Computed values

Calculations on Na4Ca(CN2)3 (space group Im-3m) with HSE06 hybrid DFT yield a calculated minimum vertical gap between the valence and conduction bands of 4.61 eV.
With r2SCAN meta-GGA, we obtain for monoclinic CsHgSbTe<sub>3</sub> (space group P2<sub>1</sub>/m) a calculated minimum vertical gap between the valence and conduction bands of 1.24 eV.
With HSE06 hybrid DFT, we obtain for tetragonal Cs<sub>3</sub>Bi<sub>2</sub>Sb<sub>5</sub> (space group P4<sub>1</sub>) a calculated minimum vertical gap between the valence and conduction bands of 1.46 eV.
With HSE06 hybrid DFT, we obtain for tetragonal K(BF<sub>4</sub>)Xe<sub>2</sub> (space group I-4) a calculated minimum vertical gap between the valence and conduction bands of 7.79 eV and a calculated band gap with SOC of 7.35 eV.
With HSE06 hybrid DFT, we obtain for tetragonal MgGaAlSiN<sub>4</sub> (space group I-4) a calculated minimum vertical gap between the valence and conduction bands of 4.67 eV and a calculated band gap with SOC of 4.50 eV.
Calculations on monoclinic Y<sub>2</sub>AlMoO<sub>6</sub> (space group P2<sub>1</sub>/c) with r2SCAN+U yield a calculated minimum vertical gap between the valence and conduction bands of 3.52 eV and a calculated band gap with SOC of 3.41 eV.
With HSE06 hybrid DFT, we obtain for orthorhombic Li<sub>5</sub>Cu<sub>4</sub>V<sub>3</sub>S<sub>12</sub> (space group P222) a calculated minimum vertical gap between the valence and conduction bands of 2.26 eV, a density of 2.44 g cm⁻³ and a ΔE vs. competing phases of 25 meV per atom.
Calculations on monoclinic Sb<sub>3</sub>AsO<sub>6</sub> (space group P2<sub>1</sub>) with HSE06 hybrid DFT yield a calculated minimum vertical gap between the valence and conduction bands of 4.26 eV.
With HSE06 hybrid DFT, we obtain for rhombohedral lithium indium oxide (space group R-3m) a calculated minimum vertical gap between the valence and conduction bands of 4.15 eV, a calculated band gap with SOC of 4.04 eV, a density of 5.87 g cm⁻³ and a ΔE vs. competing phases of 21 meV per atom. Experimentally, LiInO2 (tetragonal, I41/amd) has a band gap of 4.0 eV (powder, UV-vis diffuse reflectance).
Calculations on tetragonal CuZnAuSiTe<sub>4</sub> (space group I-4) with HSE06+D3 yield a calculated minimum vertical gap between the valence and conduction bands of 1.39 eV, a density of 6.75 g cm⁻³ and a ΔE vs. competing phases of 16 meV per atom.
With HSE06 hybrid DFT, we obtain for monoclinic indium antimonate (space group P2<sub>1</sub>/c) a calculated minimum vertical gap between the valence and conduction bands of 2.74 eV.
With HSE06 hybrid DFT, we obtain for tetragonal gallium telluride (space group I4/mcm) a calculated minimum vertical gap between the valence and conduction bands of 0.40 eV. Measurements on GaTe (P63/mmc) find a smallest direct gap of 1.45 eV (film, optical transmission).
Calculations on chalcopyrite copper gallium sulfide with HSE06 hybrid DFT yield a calculated minimum vertical gap between the valence and conduction bands of 2.15 eV. When it is measured, the band gap is 2.5 eV (77 K, direct, A transition, E parallel c, wavelength derivative reflectivity).
Calculations on C10H8B2F2 (space group P-1) with HSE06 hybrid DFT yield a calculated minimum vertical gap between the valence and conduction bands of 2.05 eV.
With HSE06 hybrid DFT, we obtain for tetragonal strontium molybdate a calculated minimum vertical gap between the valence and conduction bands of 5.41 eV, a density of 4.65 g cm⁻³ and a ΔE vs. competing phases of -267 meV per atom. As measured, it has a density of 4.662 g/cm³ (scheelite).
With r2SCAN meta-GGA, we obtain for orthorhombic Ba<sub>3</sub>Be<sub>4</sub>Si<sub>4</sub>B<sub>4</sub>O<sub>21</sub> (space group Pmn2<sub>1</sub>) a calculated minimum vertical gap between the valence and conduction bands of 7.15 eV.
With HSE06+D3, we obtain for rhombohedral PbBi<sub>2</sub>Te<sub>4</sub> (space group R-3m) a calculated minimum vertical gap between the valence and conduction bands of 0.77 eV, a density of 8.28 g cm⁻³ and a ΔE vs. competing phases of 2 meV per atom. When it is measured, the density is 7.92 g/cm³ (trigonal).
With r2SCAN meta-GGA, we obtain for monoclinic Ru<sub>8</sub>Al<sub>4</sub>Ge<sub>3</sub>Si<sub>6</sub> (space group C2/c) a calculated minimum vertical gap between the valence and conduction bands of 0.68 eV.
With HSE06 hybrid DFT, we obtain for SiSeS (space group Pmmn) a calculated minimum vertical gap between the valence and conduction bands of 1.94 eV and a calculated band gap with SOC of 1.48 eV.
Calculations on rhombohedral LaPaO<sub>4</sub> (space group R-3m) with HSE06 hybrid DFT yield a calculated minimum vertical gap between the valence and conduction bands of 5.27 eV, a calculated band gap with SOC of 4.90 eV, a density of 8.60 g cm⁻³ and a ΔE vs. competing phases of -129 meV per atom.
With HSE06+D3, we obtain for rhombohedral Na<sub>4</sub>HgP<sub>2</sub> (space group R-3m) a calculated minimum vertical gap between the valence and conduction bands of 1.98 eV, a density of 3.45 g cm⁻³ and a ΔE vs. competing phases of 26 meV per atom.
With HSEsol, we obtain for mullite-type Bi<sub>2</sub>Ga<sub>2</sub>Al<sub>2</sub>O<sub>9</sub> a calculated minimum vertical gap between the valence and conduction bands of 4.02 eV, a density of 6.91 g cm⁻³ and a ΔE vs. competing phases of -9 meV per atom.
With HSE06 hybrid DFT, we obtain for monoclinic ordered RuSe<sub>0.5</sub>S<sub>1.5</sub> (space group P2<sub>1</sub>) a calculated minimum vertical gap between the valence and conduction bands of 1.79 eV.
Calculations on monoclinic Tl<sub>2</sub>Ti<sub>2</sub>O<sub>5</sub> (space group C2/m) with HSE06 hybrid DFT yield a calculated minimum vertical gap between the valence and conduction bands of 3.37 eV.
Calculations on ZnCo3S4 (space group P3m1) with HSE06 hybrid DFT yield a calculated minimum vertical gap between the valence and conduction bands of 2.95 eV.
Calculations on monoclinic KAcO<sub>2</sub> (space group P2<sub>1</sub>/c) with r2SCAN+rVV10 yield a calculated minimum vertical gap between the valence and conduction bands of 3.26 eV.
With HSE06 hybrid DFT, we obtain for monoclinic Zr<sub>2</sub>Ta<sub>2</sub>O<sub>9</sub> (space group Pm) a calculated minimum vertical gap between the valence and conduction bands of 4.64 eV and a density of 6.28 g cm⁻³.
With HSE06 hybrid DFT, we obtain for hexagonal molybdenum dioxide (space group P6<sub>3</sub>/mmc) a calculated minimum vertical gap between the valence and conduction bands of 2.27 eV.
With HSE06 hybrid DFT, we obtain for Cu2MgZrO4 (space group C2/m) a calculated minimum vertical gap between the valence and conduction bands of 3.28 eV.
Calculations on Pt2Ga2O7 (space group C2/m) with HSE06 hybrid DFT yield a calculated minimum vertical gap between the valence and conduction bands of 3.55 eV.
Calculations on In2HfO5 (space group Pnma) with HSE06 hybrid DFT yield a calculated minimum vertical gap between the valence and conduction bands of 3.19 eV, a density of 7.93 g cm⁻³ and a ΔE vs. competing phases of 117 meV per atom.
Calculations on rhombohedral Bi<sub>2</sub>SF<sub>4</sub> (space group R3m) with HSE06 hybrid DFT yield a calculated minimum vertical gap between the valence and conduction bands of 3.47 eV.